DFT results

Calculations on monoclinic Cs<sub>3</sub>Mg<sub>2</sub>H<sub>7</sub> [P2<sub>1</sub>/m] with r2SCAN yield a mass loss as H<sub>2</sub> in the first decomposition step of 0.13 %.

Calculations on orthorhombic SrCu<sub>2</sub>O<sub>3</sub> [Cmmm] with spin-polarised G0W0 from HSE06 (with r2SCAN+U's spin-orbit coupling added) yield an energy separation between spin-up and spin-down conduction band minima from one-shot GW on HSE06 with spin-orbit interaction of 0.00 eV, an E<sub>g</sub> (HSE06+G0W0+SOC) of 3.89 eV and an E(lowest empty d) − E<sub>CBM</sub> (G₀W₀/HSE06 + SOC) of 0.00 eV.

With r2SCAN, we obtain for the (10-10) surface of Li4MgGe [P6/mmm] a work function φ of 2.80 eV.

Calculations on rhombohedral SbI<sub>3</sub> [R-3] with derived from diffusion Monte Carlo on cohesion (with LDA's fixed nodes) and from the RPA on formation and cohesion (on r2SCAN's orbitals) yield a RPA underestimate of E<sub>coh</sub> of 0.06 eV/atom.

With r2SCAN, we obtain for tetragonal CuMg<sub>2</sub>InSe<sub>4</sub> [I-42m] a total magnetic moment per atom of 0.00 μ_B/atom.

Calculations on tetragonal Ti<sub>4</sub>WBi<sub>2</sub> [I4/mcm] with r2SCAN+DMFT at 600 K with a fixed double counting, paramagnetic yield an E<sub>g</sub> (DMFT, paramagnetic) of 0.0 eV, a m*/m<sub>DFT</sub> from DMFT of 1.23, a DMFT Sommerfeld coefficient C<sub>el</sub>/T per formula unit of 8.4 mJ/(mol K²), a maximum instantaneous local moment along a single axis (DMFT) of 1.62 Bohr magnetons and a largest long-lived local moment along one axis in paramagnetic DMFT of 0.16 Bohr magnetons.

With r2SCAN+rVV10, we obtain for the (110) surface of Hg3BeTe4 [P-43m] a surface energy σ of 0.30 J/m^2.

With r2SCAN, we obtain for orthorhombic TiNbAs [Pnma] a logarithmic moment ω<sub>log</sub> of the Eliashberg spectral function at the r2SCAN level of 22.5 meV, a London magnetic penetration depth of the defect-free crystal from r2SCAN of 74 nm, a clean-limit coherence length (r2SCAN) of 2826 nm and a λ⟨ω²⟩ (r2SCAN) of 213 meV².

Calculations on rhombohedral Mg<sub>4</sub>CdSe<sub>5</sub> [R3m] with derived from DFT (r2SCAN) yield an E<sub>g</sub> (r2SCAN starting point of G0W0) of 2.27 eV.

With the RPA on the volume (on r2SCAN's orbitals), we obtain for Fe3Al2Si3 [P-1] a volume in the random-phase approximation of 12.39 Å³/atom. In experiments on Fe3Al2Si3 (P-1), the volume is 12.54 Å³/atom (293 K, diffraction).

With r2SCAN, we obtain for Fe4Co8GaSi3 [Pm-3m] a bulk modulus B of 229 GPa.

With the RPA on formation and cohesion (on r2SCAN's orbitals), we obtain for orthorhombic ZrVFe [Amm2] (remark: from hcp Zr) a RPA formation energy of -0.165 eV/atom.